Calculated properties

ZrGe₂SiO₈ in P3m1, #156 was studied in AM05, where its mean atomic volume equals 22.5 A^3/atom.

Within PBEsol+D3(BJ), wurtzite AlN in P6₃mc, #186 is found to have a mean atomic volume of 10.3 A^3/atom. Measurements on it find a volume of 10.43 Å³/atom (diffraction).